Computed values

Q: What does PBEsol give for Ni2MoW (#25) ((100) plane strained biaxially by -0.8%)?
A: The a-axis lattice constant is 2.636 angstrom, the cell length b is 4.210 angstrom, the c lattice constant is 4.578 angstrom, the ρ is 12.98 g/cc, the ⟨dNN⟩ is 2.566 angstrom and the minimum distance from W to its nearest neighbors is 2.578 angstrom.

Task: estimate the PBEsol result for ZnCd3S4 (#215).
Answer: a-axis lattice constant 5.705 angstrom, ρ 4.748 g/cc, ⟨dNN⟩ 2.406 angstrom, minimum distance from Zn to its nearest neighbors 2.340 angstrom and largest Zn–ligand distance in the first coordination shell 2.340 angstrom

Task: estimate the PBE result for PtNiSi (F-43m) (at 15 GPa).
Answer: a-axis lattice constant 5.482 angstrom, ρ 11.37 g/cc, ⟨dNN⟩ 2.374 angstrom, minimum distance from Si to its nearest neighbors 2.374 angstrom, largest Si–ligand distance in the first coordination shell 2.374 angstrom and dilatation ΔV/V -7.037 %

Q: What does PBEsol give for a sheet of MnBi2Te4?
A: The a-axis lattice constant is 4.251 angstrom, the ⟨dNN⟩ is 2.952 angstrom, the vertical distance between the top and bottom atoms is 10.76 angstrom, the minimum distance from Te to its nearest neighbors is 2.872 angstrom and the largest Te–ligand distance in the first coordination shell is 3.012 angstrom.

Experimentally, CaHBO3 (P21/c) has a = 3.567 Å (X-ray diffraction, on the paper's own axes).
Task: estimate the PBE result for sibirskite (CaHBO3) ((001) plane strained biaxially by -2%).
Answer: a-axis lattice constant 3.524 angstrom, cell length b 9.406 angstrom, c lattice constant 8.409 angstrom, ρ 2.566 g/cc, ⟨dNN⟩ 1.412 angstrom and minimum distance from Ca to its nearest neighbors 2.316 angstrom

Task: estimate the PBE+D3(BJ) result for MoTaSe4 (#187) ((0001) plane strained biaxially by +2%).
Answer: a-axis lattice constant 3.430 angstrom, c lattice constant 12.25 angstrom, ρ 7.887 g/cc, ⟨dNN⟩ 2.575 angstrom, minimum distance from Ta to its nearest neighbors 2.593 angstrom and largest Ta–ligand distance in the first coordination shell 2.593 angstrom

Task: estimate the PBE result for a 2D sheet of VHf2S4Se2.
Answer: a-axis lattice constant 3.575 angstrom, cell length b 18.49 angstrom, ⟨dNN⟩ 2.492 angstrom and vertical distance between the top and bottom atoms 3.111 angstrom

Q: What does PBE give for MoCrB4 (P6/mmm) (+0.75% uniaxial strain along [1-100])?
A: The a-axis lattice constant is 3.038 angstrom, the c lattice constant is 6.288 angstrom, the ρ is 6.345 g/cc, the ⟨dNN⟩ is 1.948 angstrom, the minimum distance from Cr to its nearest neighbors is 2.293 angstrom and the largest Cr–ligand distance in the first coordination shell is 2.302 angstrom.

Q: What does PBEsol give for Sn2Cs2Cl3Br3 (#99)?
A: The a-axis lattice constant is 5.653 angstrom, the c lattice constant is 11.36 angstrom, the ρ is 3.883 g/cc and the ⟨dNN⟩ is 2.997 angstrom.

Q: What does PBE give for BiNi2Y5 (#140)?
A: The a-axis lattice constant is 7.708 angstrom and the c lattice constant is 13.54 angstrom.

Q: What does PBE give for LuEr2Mn2Si3 (Cmcm)?
A: The a-axis lattice constant is 4.109 angstrom, the cell length b is 10.61 angstrom and the c lattice constant is 13.58 angstrom.

Q: What does PBEsol give for Cu2PF (#166)?
A: The a-axis lattice constant is 3.020 angstrom, the c lattice constant is 18.50 angstrom, the ρ is 6.038 g/cc, the ⟨dNN⟩ is 2.322 angstrom, the minimum distance from P to its nearest neighbors is 2.316 angstrom and the largest P–ligand distance in the first coordination shell is 2.316 angstrom.

Task: estimate the rev-vdW-DF2 result for AlGa2B3N6 (#146) (3 GPa).
Answer: a-axis lattice constant 4.902 angstrom, c lattice constant 18.25 angstrom, ρ 3.711 g/cc, ⟨dNN⟩ 1.559 angstrom, minimum distance from Ga to its nearest neighbors 1.780 angstrom and largest Ga–ligand distance in the first coordination shell 1.781 angstrom

Q: What does PBEsol give for Ti2ZrHfO8 (#21) (+2.4% [001] uniaxial strain)?
A: The a-axis lattice constant is 5.430 angstrom, the cell length b is 10.00 angstrom, the c lattice constant is 5.627 angstrom, the ρ is 5.361 g/cc, the ⟨dNN⟩ is 1.980 angstrom and the minimum distance from Zr to its nearest neighbors is 2.033 angstrom.

Q: What does PBEsol give for SnRu2SeS2 (#7)?
A: The a-axis lattice constant is 6.128 angstrom, the cell length b is 6.022 angstrom, the c lattice constant is 6.117 angstrom, the ρ is 7.375 g/cc, the ⟨dNN⟩ is 2.357 angstrom and the lattice angle β of the conventional cell is 112.2 °.

Measurements on unstrained CdGa2Se4 (defect chalcopyrite, I-4) find a = 5.73, c = 10.7 Å (298 K). Measurements on unstrained CdGa2Se4 (thiogallate type (defect chalcopyrite), I-4) find a density of 5.34 g/cm³.
Q: What does r2SCAN give for defect chalcopyrite CdGa2Se4 (I-4) (+4.5% biaxial strain in the (001) plane)?
A: The a-axis lattice constant is 6.075 angstrom, the c lattice constant is 10.21 angstrom, the ρ is 5.003 g/cc, the ⟨dNN⟩ is 2.462 angstrom, the minimum distance from Ga to its nearest neighbors is 2.420 angstrom and the largest Ga–ligand distance in the first coordination shell is 2.434 angstrom.

Task: estimate the PBE result for TbNi9Si4 (I4/mcm).
Answer: a-axis lattice constant 7.777 angstrom and c lattice constant 11.39 angstrom

Q: What does PBE give for Cu2CaSrO4 (#139)?
A: The a-axis lattice constant is 5.539 angstrom, the c lattice constant is 6.696 angstrom, the ρ is 5.154 g/cc, the ⟨dNN⟩ is 2.113 angstrom, the minimum distance from O to its nearest neighbors is 1.958 angstrom and the largest O–ligand distance in the first coordination shell is 1.958 angstrom.

Q: What does PBE give for SnPbCs2Br6 (#123)?
A: The a-axis lattice constant is 5.958 angstrom, the c lattice constant is 11.91 angstrom, the ρ is 4.207 g/cc, the ⟨dNN⟩ is 3.207 angstrom, the minimum distance from Sn to its nearest neighbors is 2.938 angstrom and the largest Sn–ligand distance in the first coordination shell is 2.979 angstrom.

Task: estimate the PBEsol result for Ag7InO4 (#12) ((001) plane strained biaxially by +1.5%).
Answer: a-axis lattice constant 7.381 angstrom, cell length b 6.348 angstrom, c lattice constant 9.335 angstrom, ρ 7.295 g/cc, ⟨dNN⟩ 2.080 angstrom and minimum distance from O to its nearest neighbors 2.056 angstrom

Task: estimate the PBE result for Ga12NiLu4 (#229).
Answer: a-axis lattice constant 8.500 angstrom

Q: What does r2SCAN+D3(BJ) give for Ga3InSe3S (#156) ((0001) plane strained biaxially by -1%)?
A: The a-axis lattice constant is 3.732 angstrom, the c lattice constant is 16.28 angstrom, the ρ is 5.013 g/cc, the ⟨dNN⟩ is 2.460 angstrom, the minimum distance from Ga to its nearest neighbors is 2.378 angstrom and the largest Ga–ligand distance in the first coordination shell is 2.610 angstrom.

Q: What does PBE give for AlAu2V9 (#47)?
A: The a-axis lattice constant is 4.842 angstrom, the cell length b is 4.854 angstrom and the c lattice constant is 14.54 angstrom.

Task: estimate the PBEsol result for ScZr3N (#221) (1.5 GPa).
Answer: a-axis lattice constant 4.494 angstrom, ρ 6.087 g/cc, ⟨dNN⟩ 2.433 angstrom and ⟨d⟩ from the Zr site to its 2 NNs 2.247 angstrom